{"compound": "orthorhombic Hf2ScKO6", "space_group": "Pmm2, no. 25", "method": "MACE-MPA-0 (machine-learned potential)", "volume [Å³ per atom]": 14.5}
{"compound": "orthorhombic ordered W0.75Mo0.25O3", "space_group": "Amm2, no. 38", "system": "+1.2% uniaxial strain along [010]", "method": "DFT (PBE)", "volume [Å³ per atom]": 14.4}
{"compound": "LiNi3Cu3Sn", "space_group": "Amm2", "system": "-2.4% biaxial strain in the (100) plane", "method": "DFT-LDA", "volume [Å³ per atom]": 11.4}
{"compound": "ScTaO4", "space_group": "I-4m2", "method": "DFT (PBE)", "volume [Å³ per atom]": 13.5}
{"compound": "tetragonal CuBaSeF", "space_group": "P4/nmm, no. 129", "method": "MACE-MPA-0 (machine-learned potential)", "volume [Å³ per atom]": 21.4}
{"compound": "tetragonal yttrium titanium oxysulfide", "space_group": "I4/mmm, no. 139", "method": "PET-MAD-S 1.6+D3(BJ) (machine-learned potential)", "volume [Å³ per atom]": 14.6}
{"compound": "L12 Pd3Ti", "method": "DFT-LDA", "volume [Å³ per atom]": 14.1, "experimental value": "volume 13.94 Å³/atom (diffraction)"}
{"compound": "delta-Al3Pd2", "method": "PET-MAD-S 1.6 (machine-learned potential)", "volume [Å³ per atom]": 15.9}